First-principles data

Within MACE-MPA-0 (machine-learned potential), RhIrMnHf(110) surface (space group F-43m, No. 216) (8.9 Å thick layer) is found to have a surface energy of 1.77 J/m².
A neutral native Pt interstitial in SnPt6Ba2Ge (space group C2/m, No. 12) (periodic cell with 30 atoms) was studied in DFT-HSE06, where its density of states within about 0.4 eV of the Fermi level equals 0.296 states/eV per atom.
Pd6Sc3LuY2 (space group Immm, No. 71) was studied in optB88-vdW (remark: doubtful: it includes the strain energy of another functional's geometry), where its energy of mixing from YScPd2 and LuScPd2 in the Fm-3m structure equals 0.331 meV/atom.
Within vdW-DF-C09, neutral antisite Zn on the Hg sublattice in Zn2HgS2Se (space group R3m, No. 160) (24-atom cell, chemical potentials of the pure elements) (remark: doubtful: it includes the strain energy of another functional's geometry) is found to have a formation energy of -1.06 eV.
Within rev-vdW-DF2, AgMgSr (space group P4/nmm, No. 129) (remark: doubtful: it includes the strain energy of another functional's geometry) is found to have a formation energy of -0.26 eV per atom.
A15 PtV3 (space group Pm-3n, No. 223) was studied in SCAN+rVV10, where its computed band gap equals 0.00 eV. Experimentally, PtV3 (Pm-3n) has a band gap of 0 eV (a metal, no gap).
Cu9Co4Ru (space group P-6m2, No. 187) was studied in DFT-PBEsol, where its density of states within about 0.4 eV of the Fermi level equals 0.842 states/eV per atom, its spin polarisation near the Fermi level equals -45.88 % and its largest spin moment on one atom equals 1.582 μB.
PtTi2ScN(100) surface (space group I4/mcm, No. 140) (11.4 Å thick layer) was studied in DFT-PBEsol, where its work function equals 3.10 eV.